Compound	Symmetry	System	measured	Method	Remark	Result
Ba$_{2}$ThTiO$_{6}$	P4/mmm, no. 123	-	-	r2SCAN meta-GGA	-	volume 15.8 Å³ per atom
Ba4Pb3BiO12	P2/m	-	-	r2SCAN meta-GGA	-	E$_{f}$ -1.95 eV/atom
La2SiO5	P21/c	-	-	HSE06 hybrid DFT	-	lattice thermal conductivity κ$_{a}$ at room temperature (Boltzmann transport, HSE06 hybrid functional) 2.97 W m⁻¹ K⁻¹; HSE06 phonon thermal conductivity in the b direction at room temperature from Boltzmann transport theory 2.54 W m⁻¹ K⁻¹; lattice part of the thermal conductivity parallel to c at room temperature (Boltzmann transport theory, HSE06 hybrid DFT) 3.31 W m⁻¹ K⁻¹; phonon MFP at 50% of cumulative κ$_{L}$ at room temperature from the HSE06 Boltzmann transport equation 31.8 nm; mean lattice contribution to the thermal conductivity at room temperature with all elements monoisotopic (Boltzmann equation, HSE06) 2.99 W m⁻¹ K⁻¹; HSE06-BTE ratio of four-phonon to total scattering for heat-conducting modes at room temperature 4.5 %
SrZnMn(PO$_{4}$)$_{2}$	P$\bar{1}$, no. 2	-	-	Boltzmann equation in r2SCAN+U	without scattering by spins	lattice thermal conductivity anisotropy κ$_{max}$/κ$_{min}$ at room temperature (r2SCAN+U, BTE) 1.24; lattice thermal conductivity along the least conductive direction at room temperature (BTE, r2SCAN+U) 1.98 W m⁻¹ K⁻¹; r2SCAN+U direction-averaged lattice thermal conductivity κ$_{L}$ at room temperature 2.21 W m⁻¹ K⁻¹
InAsS$_{4}$	I$\bar{4}$, no. 82	-	-	r2SCAN+rVV10	-	bulk modulus K 23 GPa
K$_{2}$SnTe$_{2}$	Cmc2$_{1}$, no. 36	-	-	r2SCAN+rVV10	-	m*$_{max}$ (electrons and holes, all directions) 2.58 m_0
Mg$_{3}$TeO$_{6}$	R$\bar{3}$, no. 148	-	-	Meep, on r2SCAN with the gap of HSE06	-	flat-lens zone efficiency η under 365 nm illumination 35.8 %
Ni$_{6}$AlTe$_{2}$	I4mm, no. 107	-	-	r2SCAN+rVV10	-	volume 14.2 Å³ per atom
rhombohedral LaAlO$_{3}$(10$\bar{1}$4)	-	-	-	r2SCAN meta-GGA	-	IP 6.43 eV
Nb$_{3}$Se$_{2}$S$_{4}$	C2/m, no. 12	-	-	r2SCAN+rVV10	-	volume 20.4 Å³ per atom
BiIn3Te2	P-3m1	-	-	r2SCAN+rVV10	-	E$_{f}$ -0.27 eV/atom
Li$_{12}$Mg$_{6}$Al	R$\bar{3}$, no. 148	-	-	r2SCAN meta-GGA	-	absorption length at 30.4 nm (TDDFT) 1444.2 nm; absorption length at 58.4 nm (TDDFT) 444.5 nm; reflectivity at 30.4 nm (TDDFT) 0.00 %; reflectivity at 58.4 nm (TDDFT) 0.30 %; α⁻¹(30.4 nm)/α⁻¹(58.4 nm) 3.2
Na2PdSe2	Cmc21	(011) surface	-	r2SCAN+rVV10	may be polar	specific surface energy 0.57 J m-2
Ni3Sn-type La$_{3}$Al(11$\bar{2}$0)	-	-	-	r2SCAN meta-GGA	-	work function 2.58 eV
Ni$_{3}$Te$_{4}$	C2/m, no. 12	-	-	r2SCAN meta-GGA	-	volume 20.4 Å³ per atom
AgCuCdSiSe$_{4}$	Pc, no. 7	temperature: 300	-	Boltzmann equation in r2SCAN	-	Tr(κ$_{L}$)/3 (r2SCAN, T = 300 K) 1.06 W m⁻¹ K⁻¹; lowest principal lattice thermal conductivity at room temperature from the phonon Boltzmann equation with r2SCAN force constants 0.96 W m⁻¹ K⁻¹; ratio of largest to smallest principal lattice thermal conductivity at room temperature from the phonon Boltzmann equation at the r²SCAN level 1.20; mean fractional phonon linewidth at room temperature from r²SCAN Boltzmann transport calculations 4.17 %; coherence fraction κ$_{C}$/(κ$_{P}$ + κ$_{C}$) at room temperature from r2SCAN BTE calculations 11.76 %
MgZn$_{3}$S$_{4}$	P$\bar{4}$3m, no. 215	-	Zn0.75Mg0.25S (alloy, P63mc): band gap = 3.95 eV (film, 300 K, optical transmission)	r2SCAN meta-GGA	-	calculated energy band gap 2.94 eV
MgZnO$_{2}$	P3m1, no. 156	-	-	r2SCAN meta-GGA	-	lattice thermal conductivity along the a axis at room temperature from the Boltzmann transport equation with r2SCAN 51.44 W m⁻¹ K⁻¹; component of the lattice thermal conductivity tensor along b at room temperature (DFT-r2SCAN, BTE) 51.44 W m⁻¹ K⁻¹; phonon thermal conductivity along the c axis at room temperature from r2SCAN Boltzmann transport calculations 36.13 W m⁻¹ K⁻¹; MFP below which phonons contribute 50% of κ$_{lat}$ at room temperature (r²SCAN, BTE) 85.6 nm; lattice contribution to the thermal conductivity at room temperature (directional average, single isotope per element, r2SCAN + BTE) 50.48 W m⁻¹ K⁻¹; fractional four-phonon contribution to the inverse lifetime of heat-carrying phonons at room temperature from Boltzmann transport theory at the r2SCAN level 6.7 %
ZnHfN$_{2}$	P3m1, no. 156	-	-	r2SCAN meta-GGA	-	theoretical density 9.37 g cm⁻³; decomposition energy (negative if stable) -69 meV atom⁻¹; atomization energy per atom 5.53 eV/atom
Sc$_{3}$Ni$_{2}$	P4/mbm, no. 127	-	-	r2SCAN+rVV10	-	volume 17.6 Å³ per atom
BiSbO$_{5}$	P2$_{1}$2$_{1}$2$_{1}$, no. 19	-	-	r2SCAN meta-GGA	-	volume 15.3 Å³ per atom
VMo$_{2}$O$_{6}$	P4$_{2}$/mnm, no. 136	-	-	r2SCAN meta-GGA	-	theoretical density 5.89 g cm⁻³; decomposition energy (negative if stable) 29 meV atom⁻¹; atomization energy per atom 5.93 eV/atom; total density of states (TDOS) at E$_{F}$ 0.31 per eV per atom
Gd2NiAs2	P63/mmc	-	-	r2SCAN meta-GGA	-	theoretical density 8.20 g cm⁻³; decomposition energy (negative if stable) 28 meV atom⁻¹; atomization energy per atom 5.05 eV/atom; total density of states (TDOS) at E$_{F}$ 0.21 per eV per atom
Li$_{2}$BaI$_{4}$	I$\bar{4}$2d, no. 122	-	-	r2SCAN meta-GGA	-	bulk modulus K 17 GPa